DFT (PBE) predicts that ordered SnS0.4Se0.2Te0.4 (space group I4mm) (at 3 GPa) has a lattice constant a of 4.257 Å, a lattice constant c of 30.51 Å, a density of 5.956 g/cm³, a mean distance to the nearest neighbour of 2.825 Å, a shortest distance from Te to its first shell of neighbours of 2.985 Å and a longest distance from Te to its first shell of neighbours of 3.287 Å.
DFT (r2SCAN) predicts that SnSiO4 (space group Cc) (+2.4% uniaxial strain along [010]) has a longest distance from Si to its first shell of neighbours of 1.640 Å and a mean transverse strain of 0.143 %.
In experiments on TaLiO3 (R3c), the smallest direct gap is 4.9 eV (298 K). PBE0@PBE gives ferroelectric TaLiO3 (initial space group Cc) a calculated smallest direct gap of 6.281 eV.
MACE-MPA-0 (machine-learned potential) gives CuPt-ordered Ga0.5Al0.5As (at 2 GPa) a lowest optical phonon at the zone centre (negative if imaginary) of 71.23 cm⁻¹.
DFT (PBE) gives Co4Mn2V6C (space group Fd-3m) a net magnetic moment of 0.19 μB per atom.
PET-MAD-S 1.6 (machine-learned potential) gives Pd2Pt4Si3 (space group Amm2) a lowest optical phonon at the zone centre (negative if imaginary) of 38.58 cm⁻¹.
DFT (PBE) predicts that Sn3Ge2SiN8 (space group Pm) (+0.75% uniaxial strain along [100]) has a longest distance from N to its first shell of neighbours of 2.056 Å and a mean transverse strain of -0.198 %.
DFT (LDA) gives In2Ti (space group I4/mmm) a volume of 20.0 Å³ per atom.
HSEsol predicts that a freestanding sheet of WHfS2Se2 (constrained to the HfZrS2Se2 lattice) has a calculated band gap of 0.00 eV.
PET-OMat-S (machine-learned potential) gives θ-TaN (space group P-6m2) an elastic constant C44 of 182.0 GPa.
DFT (PBEsol) predicts that a freestanding sheet of BiAsSe2Te has a calculated band gap of 0.62 eV.
DFT (LDA) predicts that Hg4CsAs3 (space group P4/mmm) (constrained to the CsCd4As3 lattice) has a mean distance to the nearest neighbour of 2.843 Å and a mean distance from the Hg site to its 8 nearest neighbours of 2.953 Å.
DFT (LDA) predicts that Ta3CN2 (space group R32) has a density of states within about 0.2 eV of the Fermi level of 0.430 states/eV per atom.
DFT (PBE) gives ordered InSb0.75P0.25 (space group P-43m) a volume of 33.8 Å³ per atom.
PET-OMat-S (machine-learned potential) gives ZrTiNb4N6 (space group C2) a volume of 11.0 Å³ per atom.
When Mo (Im-3m) is measured, the band gap is 0 eV (a metal, no gap). WC gives body-centered cubic Mo a calculated band gap of 0.00 eV.
DFT (PBE) gives PtFeLu (space group Imma) a formation energy of -0.74 eV per atom.
LAK predicts that K2NiF4-type MoSr2O4 has a density of states within about 0.2 eV of the Fermi level of 0.344 states/eV per atom.
PET-OMat-S (machine-learned potential) predicts that NiCo7Si8 (space group R3) (remark: without LO-TO splitting) has a highest zone-center phonon frequency of 435 cm⁻¹.
PET-OMAD-S (machine-learned potential) predicts that ordered Ga0.5Al0.5P0.25As0.75 (space group P-4m2) (+1% biaxial strain parallel to (001)) has a volume of 22.4 Å³ per atom.
rigid-ion Morse (force field) gives ZnAl2O4 spinel (space group Fd-3m) (-3% biaxial strain in the (001) plane) an energy relative to the unstrained cell of 13.21 meV/atom and a mean in-plane stress, positive in tension of -7.884 GPa.
As measured, VTaO5 (Pnma) has a volume of 16.19 Å³/atom (diffraction). DFT (PBEsol) predicts that VTaO5 (space group I4mm) has a volume of 17.0 Å³ per atom.
In experiments on GaS (P63/mmc), the smallest direct gap is 3.05 eV (hexagonal). DFT (LDA) predicts that beta-GaS (space group P6_3/mmc) has a calculated smallest direct gap of 1.601 eV.
In the lab, unstrained MgSiO3 (Pbca) shows a volume of 10.39 Å³/atom (diffraction). DFT (PBEsol) gives MgSiO3 (space group C2/m) (+1.5% uniaxial strain along [010]) a volume of 10.2 Å³ per atom.